First-principles data

Within DFT-r2SCAN, trigonal NaSrLaH₆ in P3 is found to have a bulk modulus of 37 GPa. Within DFT-r2SCAN, monoclinic NaSr₂IO₆ in P2₁/c is found to have an energy to give off O2 of 2.50 eV per molecule and a mass that the first step gives off as O2 of 15.2 %. monoclinic NaGeB₃ in Pm was studied in DD-RSH-CAM with spin-orbit coupling, where its calculated band gap equals 2.7 eV. Measurements on LaCd3P3 (P63/mmc) find a band gap of 0.73 eV (hexagonal ScAl3C3-type, powder, diffuse reflectance). hexagonal LaCd₃P₃ in P6₃/mmc was studied in DFT-r2SCAN, where its calculated band gap equals 0.9 eV. Within r2SCANh, hexagonal Mg₃PtSiS₇ in P6₃ is found to have a calculated least direct gap of 2.18 eV, a density of 3.64 g/cm³ and an energy above competing phases of 86 meV/atom. BaFe2CdAs2 in P4mm was studied in the learned potential PET-OMATPES, at its own relaxed structure and not DFT's, where its volume in a learned potential, at its own relaxed structure equals 22.41 Å³ per atom, its formation energy in a learned potential, at its own relaxed structures equals -0.422 eV per atom and its energy above rivals in a learned potential, at its own relaxed structures equals 175 meV per atom. L12 Fe₃Al in Pm3̄m (transition: Curie) was studied in PBE force theorem, mean field, where its mean-field Curie temperature by the force theorem equals 1755 K. Within DFT-r2SCAN, monoclinic BiO(PO₄) in C2/c is found to have a capacity for Li down to 1.5 V of 419 mAh/g and a change of volume with Li down to 1.5 V of 43 %. In experiments on Tl2PbGeS4 (monoclinic, P21/c), the density is 6.38 g/cm³ (calculated from X-ray cell). Within r2SCAN+rVV10, Tl2PbGeS4 in Cc is found to have a density of 6.36 g/cm³, an energy above competing phases of 45 meV/atom and a cohesive energy of 3.54 eV/atom. tetragonal YMo₂Si₂C in P4/mmm was studied in DFT-r2SCAN, where its bulk modulus equals 186 GPa. trigonal EuAc₃O₄Se₂ in P3m1 was studied in DFT-r2SCAN (remark: the magnetic order is undecided), where its largest atomic moment equals 6.08 μB, its magnetisation equals 0.32 T, its size of the spin polarisation at Fermi level equals 87 % and its lead of parallel spins over the best other order equals 0.0 meV per magnetic atom. Mn6Zn2CN in P4/mmm was studied in DFT-r2SCAN (remark: the magnetic order is undecided), where its net magnetic moment equals 0.6 μB per atom. Within DFT-PBE, cubic Ti₂TaNb in F4̄3m is found to have a bulk modulus of 138 GPa. Experimentally, RbCuHfS3 (Cmcm) has a band gap of 1.7 eV (powder, diffuse reflectance). orthorhombic RbCuHfS₃ in Cmcm was studied in DFT-PBE, where its calculated least direct gap equals 0.75 eV. monoclinic RbFeCr₂O₈ in C2/m was studied in DFT-r2SCAN, where its largest atomic moment equals 3.84 μB, its magnetisation equals 0.00 T and its lead of parallel spins over the best other order equals -17 meV per magnetic atom. Within DFT-r2SCAN, tetragonal Cu₂WSe₄ in I4̄2m is found to have a formation energy of -0.4 eV per atom. Within optB86b-vdW, orthorhombic RhSBr in Pmmn is found to have a density of 5.43 g/cm³ and an energy above competing phases of 29 meV/atom. rhombohedral HgB₂O₃F in R3̄ was studied in r2SCAN+rVV10, where its shear modulus equals 24.5 GPa and its Young's modulus equals 64.3 GPa. As measured, DyAlO3 (perovskite, Pnma) has a density of 7.702 g/cm³ (from unit-cell volume). Within r2SCAN+rVV10, hexagonal DyAlO₃ in P6₃cm is found to have a density of 6.82 g/cm³ and an energy above competing phases of 122 meV/atom. Within r2SCAN+rVV10, orthorhombic AlSbSe₂S in Pnma is found to have a net magnetic moment of 0.0 μB per atom. tetragonal RbNaSiF₆ in P4₂/mmc was studied in DFT-r2SCAN, where its electronic permittivity by r2SCAN equals 1.82. Within r2SCAN+rVV10, cubic Cd₃PCl₃ in Pm3̄m is found to have a net magnetic moment of 0.0 μB per atom. Within DFT-r2SCAN, monoclinic Sr₂Al₂SiO₇ in P2₁ is found to have a density of 3.79 g/cm³, an energy above competing phases of -22 meV/atom and a cohesive energy of 6.27 eV/atom. orthorhombic Fe₅F₁₄ in Cmmm was studied in r2SCAN+U, where its density equals 3.05 g/cm³ and its energy above competing phases equals 49 meV/atom. Within DFT-r2SCAN, rhombohedral LuScN₂ in R3̄m is found to have a density of 8.35 g/cm³, an energy above competing phases of 22 meV/atom and a cohesive energy of 6.59 eV/atom. Within r2SCAN+rVV10, tetragonal CuTeCl in P4₁22 is found to have a bulk modulus of 27 GPa. Within DFT-r2SCAN, orthorhombic MnFeIr₄ in Pmmm is found to have a density of 17.76 g/cm³, a cohesive energy of 6.20 eV/atom and a states at Fermi level of 0.972 per eV per atom. Within DFT-HSE06, hexagonal K₂W₃Mo₃S₆ in P6̄ is found to have a calculated band gap of 0.6 eV. CaLaH5 in P3m1 was studied in r2SCANh, where its formation energy equals -0.6 eV per atom. Within DFT-r2SCAN, trigonal MgAl₂H₈ in P3̄m1 is found to have a net magnetic moment of 0.0 μB per atom. Within r2SCAN+rVV10, B2Se3Cl3 in P6/m is found to have a volume of 29 Å³ per atom. LaCu2In in Fm-3m was studied in DFT-PBE, where its net magnetic moment equals 0.0 μB per atom.